Simulation summary

crystal	symmetry	system	method	remark	result	lab value
orthorhombic perovskite sodium manganese trifluoride	-	-	RPBE	-	effective isotropic shear modulus μ 23.6 GPa; E (polycrystalline average) 61.3 GPa; Poisson coefficient ν in the isotropic approximation 0.301; second-order elastic constant C<sub>11</sub> 91.8 GPa; second-order elastic constant C<sub>12</sub> 34.2 GPa; second-order elastic constant C<sub>13</sub> 38.5 GPa	-
monoclinic Ba<sub>6</sub>SbB<sub>3</sub>S<sub>12</sub>	P2<sub>1</sub>/c, no. 14	-	r2SCAN-L	-	ΔE<sub>f</sub> -1.6 eV atom⁻¹	-
6H-perovskite ZnBa<sub>3</sub>Sb<sub>2</sub>O<sub>9</sub>	-	-	RPBE	-	volume per atom 15 Å³ per atom	volume 14.29 Å³/atom (diffraction)
orthorhombic VCu<sub>2</sub>RbS<sub>4</sub>	Ama2, no. 40	-	PBE0	-	theoretical minimum direct band gap 3.00 eV	band gap 1.45 eV (optical measurement)
luberoite (Pt<sub>5</sub>Se<sub>4</sub>)	-	-	B3LYP	-	unit-cell edge length a 6.720 Å; b 4.717 Å; unit-cell parameter c 11.428 Å; interaxial angle β 102.04 °	a = 6.584, b = 4.602, c = 11.1 Å (single crystal, X-ray diffraction, on the paper's own axes)
D022 vanadium trialuminide	I4/mmm, no. 139	-	B3LYP	-	μ<sub>spin</sub>(V) 0.00 Bohr magnetons	-
Mn<sub>2</sub>Nb Laves phase	-	-	PBE	-	unit-cell edge length a 4.814 Å; unit-cell parameter c 7.923 Å	a = 4.872, c = 7.975 Å (C14)
cubic barium zirconate	Pm-3m, no. 221	-	SCAN	-	theoretical minimum direct band gap 3.94 eV	smallest direct gap 4.89 eV (cubic perovskite, UV-visible transmittance)
cubic strontium fluoride	Fm-3m, no. 225	-	HSE06	-	ΔE<sub>f</sub> -4.1 eV atom⁻¹	formation enthalpy -289 kcal/mol (298 K)
Mg2Pb	Fm-3m	-	AM05	-	bulk modulus K 38 GPa	bulk modulus 38.6 GPa
Cs2AgInCl6 double perovskite	Fm-3m	-	PBEsol	-	volume per atom 28 Å³ per atom	volume 28.68 Å³/atom (213 K, diffraction)
tetragonal vanadyl molybdate	P4/n, no. 85	-	HSE06+D3	D3 may have made this false	μ<sub>spin</sub>(V) 0.66 Bohr magnetons	ordered moment 0.41 μB (for V, 2 K, neutron powder diffraction)
orthorhombic europium(III) fluoride	-	-	r2SCAN+D4	-	unit-cell edge length a 6.632 Å; b 7.006 Å; unit-cell parameter c 4.357 Å	a = 6.623, b = 7.018, c = 4.396 Å (293 K, X-ray diffraction, on the paper's own axes)
rhodium	-	-	vdW-DF3-opt2	-	second-order elastic constant C<sub>33</sub> 439 GPa; second-order elastic constant C<sub>44</sub> 196 GPa; second-order elastic constant C<sub>66</sub> 196 GPa	C44 184 GPa (fcc, 300 K)
perovskite barium zirconium sulfide	-	-	LDA	-	ΔE<sub>f</sub> -1.9 eV atom⁻¹	-
rocksalt manganese sulfide	-	-	PBE+U	-	ΔE<sub>f</sub> -1.0 eV atom⁻¹	formation enthalpy -213 kJ/mol (298 K)
tetragonal calcium tungstate	I4<sub>1</sub>/a, no. 88	-	HSE06, corrected for spin-orbit coupling	-	ΔE<sub>f</sub> -2.7 eV atom⁻¹	formation enthalpy -1645.2 kJ/mol (single crystal, 298 K)
gallium antimonide	-	-	vdW-DF2	-	unit-cell edge length a 6.424 Å	a = 6.096 Å (zincblende, 298 K)
orthorhombic divanadium carbide	Pbcn, no. 60	-	AM05	-	unit-cell edge length a 4.508 Å; b 5.665 Å; unit-cell parameter c 4.974 Å	a = 4.567, b = 5.744, c = 5.026 Å (diffraction, on the paper's own axes)
L21 InTiPd<sub>2</sub>	-	-	BEEF-vdW	-	μ<sub>spin</sub>(Ti) 0.00 Bohr magnetons	-
tetragonal Cu<sub>2</sub>SrO<sub>2</sub>	I4<sub>1</sub>/amd, no. 141	-	LDA	-	ΔE<sub>f</sub> -1.6 eV atom⁻¹	-
c-Zr3N4	I-43d	-	RPBE	-	ΔE<sub>f</sub> -1.3 eV atom⁻¹	-
FeB-type lanthanum monosilicide	-	-	PBEsol	-	volume per atom 25 Å³ per atom	volume 25.16 Å³/atom (diffraction)
FeCr2O4	Fd-3m	-	HSE06+D3	D3 may have made this false	theoretical minimum direct band gap 3.02 eV	FeCr2O4 (Fddd): band gap 2.5 eV (single crystal, 10 K, optical conductivity onset from reflectivity)
B2 GaNi	-	-	MS2	-	ΔE<sub>f</sub> -0.4 eV atom⁻¹	formation enthalpy -89.7 kJ/mol (give or take 0.02, by high-temperature direct synthesis calorimetry)
KTA (potassium titanyl arsenate)	-	-	HSEsol	-	theoretical minimum direct band gap 4.98 eV	optical gap 3.15 eV (along c, polarized transmission)
marcasite-type osmium diantimonide	-	-	vdW-DF2	-	ΔE<sub>f</sub> 0.2 eV atom⁻¹	formation enthalpy -22.2 kJ/mol (powder, high-temperature direct synthesis calorimetry)
C15 V<sub>2</sub>Hf	-	-	r2SCAN+rVV10	-	ΔE<sub>f</sub> 0.0 eV atom⁻¹	-
CsCl-type AgSc	-	-	r2SCAN+D4	-	volume per atom 20 Å³ per atom	volume 19.86 Å³/atom (diffraction)
perovskite potassium nickel trifluoride	Pm-3m, no. 221	-	revPBE+D3	in its own antiferromagnetic order	net magnetic moment μ 0.0 μB/atom	-
gallium phosphide	-	r2SCAN-optimized structure	HSE06	-	theoretical band gap E<sub>g</sub> 2.3 eV	band gap 2.26 eV (zinc blende, indirect)
ferroelectric lithium niobate	R3c, no. 161	-	HSEsol	-	second-order elastic constant C<sub>33</sub> 258 GPa; second-order elastic constant C<sub>44</sub> 66.6 GPa; second-order elastic constant C<sub>66</sub> 77.9 GPa	C33 242.4 GPa (single crystal, constant electric field), C44 60 GPa (trigonal, 298 K), C66 75 GPa (single crystal)